DFT results

NiAs-type CrTe(11-20) surface, slab thickness = 10.1 Å by LDA -> work function Φ 4.44 eV
IrPd3(10-10) surface (space group P-3m1, no. 164), slab thickness = 7.0 Å by rVV10 -> work function Φ 5.49 eV
Ni3S2, film with its surfaces parallel to the (10-11) planes, with a thickness of about 8 Å by PBE -> work function Φ 4.63 eV
NbO2 (space group P63/mmc, no. 194), ultrathin sheet, 4 layers thick by PBE -> work function Φ 7.07 eV
Al, film with its surfaces parallel to the (111) planes, with a thickness of about 12 Å by PBE+D3 -> work function Φ 4.10 eV
Ni3Sn2(001) surface (space group Pnma, no. 62), slab thickness = 16.4 Å by PBE -> work function Φ 4.60 eV
β-KBiS2(10-10) surface, slab thickness = 10.8 Å by r2SCAN -> work function Φ 4.48 eV
RhCo(11-20) surface (space group R-3m, no. 166), slab thickness = 5.2 Å by PBEsol -> work function Φ 4.62 eV
MoRu(11-20) surface (space group P-6m2, no. 187), slab thickness = 9.6 Å by PBEsol -> work function Φ 4.35 eV
HfTiN2(110) surface (space group P4/mmm, no. 123), slab thickness = 4.4 Å by PBE -> work function Φ 2.35 eV
inverse Heusler Mn2CoSi(110) surface, slab thickness = 4.0 Å by PBE -> work function Φ 4.25 eV
YFe2B2 (space group I4/mmm), (100) surface, 7.2 Å film by PBE -> work function Φ 4.31 eV
2H-TaS2, ultrathin sheet, 3 layers thick by PBE+D3(BJ) -> work function Φ 5.97 eV [experimental value: TaS2 (P63/mmc): work function = 5.6 eV]
Te (space group Pm-3m), (001) surface, 19.2 Å film by LDA -> work function Φ 4.93 eV [experimental value: Te (P3121): work function = 4.73 eV (approximate, photoelectric threshold)]
PtNiSi2, film with its surfaces parallel to the (010) planes, thickness: approx. 11 Å, indexing: ordered cell, substitution: Ge for outermost Si by PBEsol -> work function Φ 4.75 eV
GaAl(10-10) surface (space group R-3m, no. 166), slab thickness = 5.0 Å by RPBE -> work function Φ 3.88 eV
CuSe (space group P4/nmm), sheet, 4 layers by LDA -> work function Φ 5.73 eV
HfTe2 (space group P-3m1, no. 164), ultrathin sheet, 1 ML by PBEsol -> work function Φ 4.83 eV
BaMg2Tl(110) surface (space group Fm-3m, no. 225), slab thickness = 5.4 Å by r2SCAN -> work function Φ 2.29 eV
alpha-Fe(001) surface, slab thickness = 9.9 Å by r2SCAN+rVV10 -> work function Φ 3.81 eV [experimental value: work function = 4.4 eV ((001) face, approximate value)]
HfPtSi(010) surface (space group Pnma, no. 62), slab thickness = 7.7 Å by LDA -> work function Φ 4.81 eV
LaFe2Ge2(100) surface (space group I4/mmm, no. 139), slab thickness = 8.2 Å by PBEsol (remark: doubtful) -> work function Φ 4.17 eV
La3Pb7(100) surface (space group Cmmm, no. 65), slab thickness = 9.5 Å by PBEsol -> work function Φ 3.55 eV
epsilon-TiH2(101) surface, slab thickness = 10.2 Å by PBE -> work function Φ 4.13 eV
Ru(10-10) surface, slab thickness = 7.1 Å by PBE -> work function Φ 4.80 eV [experimental value: work function = 4.6 eV (single crystal, (10-10) face, recommended from several methods)]
TaNiAl2(100) surface (space group I-4m2, no. 119), slab thickness = 7.5 Å by revPBE -> work function Φ 3.77 eV
RuNiGe2 (space group P21), (100) surface, 9.5 Å film by PBE -> work function Φ 4.38 eV
B1 YN(110) surface, slab thickness = 8.6 Å by PBEsol -> work function Φ 2.65 eV
Mo2ReS3Se3 (space group Cm, no. 8), ultrathin sheet, 1 ML by rev-vdW-DF2 (remark: doubtful) -> work function Φ 4.29 eV
PdAuSn8(100) surface (space group C222, no. 21), slab thickness = 13.2 Å by r2SCAN -> work function Φ 4.32 eV
NiSi2 (space group Fm-3m), (111) surface, 9.3 Å film by LDA -> work function Φ 4.58 eV [experimental value: NiSi2 (Fm-3m): work function = 5.03 eV]
δ′-Ti2N(100) surface (space group I41/amd, no. 141), slab thickness = 6.2 Å by PBEsol -> work function Φ 3.25 eV